Calculations on orthorhombic V$_{3}$Mo (No. 63) with PBEsol yield a volume of 13.5 Å³ per atom. Calculations on cubic ordered FeSi$_{0.25}$Ge$_{0.75}$ (No. 229) with PET-OMat-S (machine-learned potential) yield a volume of 11.6 Å³ per atom. Calculations on rhombohedral HfS$_{2}$ (No. 166) (at 0.5 gigapascals) with rev-vdW-DF2 yield a volume of 22.4 Å³ per atom. With HSE06, we obtain for SrPdZnAl2 (I4mm) a volume of 20.8 Å³ per atom. Calculations on trigonal CsYCdI$_{6}$ (No. 149) with HSE06 yield a volume of 51.2 Å³ per atom. With r2SCAN, we obtain for MgZn3Se2Te2 (P3m1) (-1.2% biaxial strain in the (0001) plane) a volume of 26.3 Å³ per atom. Calculations on tetragonal Ca$_{2}$IrGaN (No. 123) with HSE06 yield a volume of 19.1 Å³ per atom. With TM, we obtain for 2H delafossite YCuO$_{2}$ (-0.5% equibiaxial strain in (0001)) a volume of 15.2 Å³ per atom. Calculations on CdZn5Se6 (R3m) with vdW-DF2 yield a volume of 26.7 Å³ per atom. With SevenNet-l3i5 (machine-learned potential), we obtain for monoclinic IrAg$_{2}$Cu$_{3}$ (No. 10) a volume of 14.4 Å³ per atom. Calculations on tetragonal ordered Sr$_{1.5}$Ca$_{0.5}$Li (No. 123) with SevenNet-0 (machine-learned potential) yield a volume of 41.6 Å³ per atom. With PET-MAD-S 1.6 (machine-learned potential), we obtain for half-Heusler YNiBi (F-43m) a volume of 22.4 Å³ per atom. With Stillinger-Weber (force field), we obtain for trigonal Cd$_{4}$Zn$_{2}$Se$_{5}$Te (No. 156) a volume of 26.8 Å³ per atom. With TPSS, we obtain for hexagonal Pt$_{2}$Cu (No. 194) a volume of 14.2 Å³ per atom. Calculations on rhombohedral CdIn$_{2}$SnO$_{6}$ (No. 146) (+3% axial strain in the [1$\bar{1}$00] direction) with PBEsol yield a volume of 12.9 Å³ per atom. Calculations on tetragonal Cs$_{2}$SiCl$_{5}$I (No. 107) with PBEsol+D3 yield a volume of 30.8 Å³ per atom. With HSE06, we obtain for orthorhombic AgSn (No. 63) (remark: doubtful: it relaxed to a cell whose proportions differ from the given one's by over 8%) a volume of 22.1 Å³ per atom. Calculations on AuB4 (R-3m) with MACE-MPA-0 (machine-learned potential) yield a volume of 8.9 Å³ per atom. Calculations on tetragonal Y$_{2}$AgPt$_{5}$P$_{2}$ (No. 107) with PBEsol yield a volume of 17.2 Å³ per atom. Calculations on monoclinic AsN (No. 12) with PET-OMat-S+D3(BJ) (machine-learned potential) yield a volume of 24.0 Å³ per atom. With HSE06+D3(BJ), we obtain for SrCdAsI (R-3m) (+1% biaxial strain in the (0001) plane) a volume of 31.1 Å³ per atom. Calculations on fluorite-type LaH2 (Fm-3m) (+2% biaxial strain in the (110) plane) with r²SCAN+D4 yield a volume of 15.4 Å³ per atom. Measurements on unstrained LaH2 (Fm-3m) find a volume of 15.17 Å³/atom (diffraction). With HSE06, we obtain for orthorhombic V$_{2}$Ag$_{5}$Au$_{3}$ (No. 38) a volume of 17.6 Å³ per atom. Calculations on φ-AgIn2 (I4/mcm) (-4.5% biaxial strain in the (110) plane) with HSE06 yield a volume of 21.8 Å³ per atom. When unstrained AgIn2 (I4/mcm) is measured, the volume is 22.17 Å³/atom (diffraction). With MS0, we obtain for trigonal GaAl$_{2}$P$_{3}$ (No. 156) a volume of 20.6 Å³ per atom. Calculations on cubic TiIrZnAl (No. 216) with r2SCAN yield a volume of 14.3 Å³ per atom. With PBEsol, we obtain for Heusler TiCo$_{2}$Ge (-1% equibiaxial strain in (110)) a volume of 11.8 Å³ per atom. With rigid-ion Morse (force field), we obtain for orthorhombic BaZnO$_{2}$ (No. 63) (+2% equibiaxial strain in (010)) a volume of 15.8 Å³ per atom. Experimentally, unstrained BaZnO2 (P3121) has a volume of 16.84 Å³/atom (diffraction). Calculations on tetragonal Si$_{5}$CGe$_{4}$ (No. 119) (at 12 gigapascals) with LDA yield a volume of 16.4 Å³ per atom. Calculations on monoclinic HfZr$_{2}$S$_{2}$Se$_{2}$Te$_{2}$ (No. 8) (+2.4% equibiaxial strain in (001)) with rVV10 yield a volume of 28.4 Å³ per atom. With GAM, we obtain for Mg3NBi (Pm-3m) (at 20 GPa) a volume of 14.7 Å³ per atom. Calculations on orthorhombic ordered Sr$_{0.75}$Ca$_{0.25}$S (No. 65) with LDA yield a volume of 24.9 Å³ per atom.